{"formula": "MoRu2Si", "sg": "P4/mmm", "xc": "BEEF-vdW", "density of states within about 0.2 eV of the Fermi energy [states/eV per atom]": 0.620, "avg. Fermi velocity vF [10⁵ m/s]": 4.987}
{"formula": "InAl5P6", "sg": "P3m1", "xc": "DFT-LDA", "me* [m₀]": 0.39}
{"formula": "delta-GaSe", "sg": "P63mc", "case": "-1% uniaxial strain along [11-20]", "xc": "GW (G0W0@PBEsol)", "theoretical lowest direct bandgap [eV]": 1.987, "experimental value": "GaSe (P63mc): band gap 3.0 eV (film, 2 layers, 77 K, scanning tunnelling spectroscopy)"}
{"formula": "TaZrMo4", "sg": "F-43m", "xc": "HSE06 hybrid DFT", "V/N [Å^3/atom]": 17.4}
{"formula": "GaAlSSe2", "sg": "Cc", "case": "-4.5% biaxial strain in the (001) plane", "xc": "HSE06 hybrid DFT", "theoretical band gap Eg [eV]": 3.19}
{"formula": "CrMoCo8", "sg": "P4/m", "xc": "DFT (PBEsol)", "remark": "doubtful", "V/N [Å^3/atom]": 10.7}
{"formula": "CaInFeF6", "sg": "P3m1", "xc": "SevenNet-0 (machine-learned potential)", "V/N [Å^3/atom]": 15.7}
{"formula": "Ti2Mo2Rh", "sg": "I4/mmm", "xc": "rMS-RPBEl", "E_f [eV per atom]": -0.49}
{"formula": "Al5N2P2As", "sg": "Imm2", "xc": "EV93", "remark": "doubtful", "hole effective mass mh* harmonically averaged over directions [m₀]": 0.505}
{"formula": "Mo5Nb3", "sg": "P4/mmm", "case": "on the lattice of Ta5Nb3", "xc": "DFT (PBEsol)", "intrinsic resistivity at 300 K [μΩ cm]": 6.0}
{"formula": "CaPbC4N4S4", "sg": "C2", "xc": "SevenNet-l3i5 (machine-learned potential)", "V/N [Å^3/atom]": 19.0}
{"formula": "Mg3Zn2HgS6", "sg": "P3m1", "xc": "r²SCAN+rVV10", "theoretical lowest direct bandgap [eV]": 1.647}
{"formula": "In3BN3P", "sg": "P3m1", "case": "-2% biaxial strain in the (11-20) plane", "xc": "optB88-vdW", "V/N [Å^3/atom]": 15.0}
{"formula": "CsRbH4N2", "sg": "Pm", "case": "-1.5% biaxial strain in the (001) plane", "xc": "r2SCAN meta-GGA", "εs": 15.9}
{"formula": "YScCu2", "sg": "P4/mmm", "xc": "DFT (PBEsol)", "intrinsic resistivity at 300 K [μΩ cm]": 22.6}
{"formula": "AlB4N5", "sg": "R3m", "case": "at 10 GPa", "xc": "r²SCAN-L", "theoretical lowest direct bandgap [eV]": 4.338}
{"formula": "BN", "sg": "Fmm2", "case": "+2% biaxial strain in the (010) plane", "xc": "rev-vdW-DF2", "V/N [Å^3/atom]": 9.3, "experimental value": "unstrained BN (F-43m): volume 5.91 Å³/atom (diffraction)"}
{"formula": "WMoCo2", "sg": "Cmmm", "xc": "vdW-DF2", "V/N [Å^3/atom]": 13.9}
{"formula": "CuGaSeS", "sg": "I212121", "xc": "r²SCAN+D3(BJ)", "theoretical band gap Eg [eV]": 0.90, "experimental value": "CuGaSeS (I-42d): optical gap 1.92 eV (temperature not clearly stated, probably 77 K, absorption)"}
{"formula": "HfGa2Al3", "sg": "P-4m2", "xc": "SevenNet-0 (machine-learned potential)", "V/N [Å^3/atom]": 18.0}
{"formula": "Sc3AuGa3Si2", "sg": "P-62m", "xc": "r²SCAN-L", "E_f [eV per atom]": -0.56}
{"formula": "Cs3K3Br2ClI3", "sg": "Cm", "xc": "DFT (PBEsol)", "remark": "doubtful", "hole effective mass mh* harmonically averaged over directions [m₀]": 1.458}
{"formula": "Rb5CuSb2", "sg": "R-3m", "xc": "r2SCAN meta-GGA", "remark": "without LO-TO splitting", "highest phonon wavenumber at q = 0 (without LO–TO splitting) [cm^-1]": 237}
{"formula": "Li2RaGeSe4", "sg": "I-42m", "case": "-0.8% biaxial strain in the (001) plane", "xc": "LMBJ", "theoretical lowest direct bandgap [eV]": 2.355}